DFT results

Q: What does OFR2 give for CdScPdNi intermetallic in P-43m (remark: doubtful: it includes the strain energy of another functional's geometry)?
A: The ΔE_f is -0.46 eV atom⁻¹.

Q: What does TASK give for MgNa2SiS4 in I-42m (at the lattice parameters of Na2MgGeS4)?
A: The electron effective mass m* is 0.68 mₑ.

Q: What does PBEsol+DMFT give for Ti2CrIr2CuGa2 in P-4m2 (+1.5% uniaxial strain along [100], other dimensions held)?
A: The maximum long-time d-shell magnetic moment in the paramagnetic phase is 1.510 μB, the maximum equal-time d-shell moment is 2.418 μB and the mass enhancement m*/m is 2.214.

Task: estimate the WC result for full-Heusler FeCo2Si.
Answer: total magnetic moment per atom 1.30 μB/atom
When it is measured, the saturation moment per atom is 1.5 μB (L2_1, 5 K, bulk, prepared at 1000 C).

Q: What does Stillinger-Weber (force field) give for CdHg4SeTe4 in Imm2?
A: The incompressibility is 44 GPa.

Q: What does PBE0 give for the cadmium tin magnesium telluride CdSnMg2Te4 in I-4?
A: The strong-absorption onset (α = 10 μm⁻¹) is 2.671 eV, the reflectance R at λ = 589 nm is 24.88 %, the index of refraction n for 589 nm light is 2.990, the extinction coefficient at 589 nm is 0.000, the index of refraction n for 193 nm light is 1.873 and the extinction coefficient at 193 nm is 2.273.

Task: estimate the PET-MAD-S 1.6+D3(BJ) (machine-learned potential) result for ordered In0.875Ga0.125Se0.5S0.5 in P3m1.
Answer: incompressibility 32 GPa

Q: What does rev-vdW-DF2 give for ordered SnS0.5Te0.5 in R-3m?
A: The ΔE_f is -0.42 eV atom⁻¹.

Q: What does GGA-PBEsol give for copper iron sulfide in P-4m2 (at the lattice parameters of CuAlS2)?
A: The total magnetic moment per atom is 0.87 μB/atom.

Q: What does r²SCAN give for BeCaAsH in P3m1?
A: The elastic stiffness constant C13 is 26.01 GPa, the elastic stiffness constant C33 is 107.7 GPa, the elastic stiffness constant C44 is 53.10 GPa, the Poisson's ratio (Hill) is 0.179, the longitudinal sound speed in the polycrystalline material is 6.320 km/s and the speed of sound (shear waves, polycrystal) is 3.950 km/s.

Q: What does rev-vdW-DF2 give for the tin platinum selenide Sn3Pt2Se10 in P-3m1?
A: The density of states within about 0.4 eV of the Fermi energy is 0.186 states/eV per atom.

Task: estimate the GGA-PBEsol result for MgHg7S4Se4 in P3m1 (+2.4% biaxial strain in the (11-20) plane, other dimensions held).
Answer: strain-induced change in total energy 10.50 meV atom⁻¹ and half-trace of the in-plane stress tensor (compression negative) 2.585 GPa

Q: What does r2SCAN+D3(BJ) give for C26H8F4N4S2 in P2_1/c (at p = 0.5 GPa)?
A: The atomic volume is 11.1 Å³ per atom.
Experimentally, C26H8F4N4S2 (P21/c) at ambient pressure has a volume of 12.05 Å³/atom (298 K, diffraction).

Task: estimate the r²SCAN result for Pb2SnZn3As3Sb3 in Cm.
Answer: ΔE_f -0.07 eV atom⁻¹

Q: What does GGA-PBEsol give for the magnesium silver aluminum telluride MgAgAlTe3 in Cm?
A: The electron effective mass m* is 0.14 mₑ.

Q: What does LDA give for the potassium tantalum bromide K2TaBr6 in Fm-3m?
A: The density of states within about 0.2 eV of the Fermi energy is 0.917 states/eV per atom.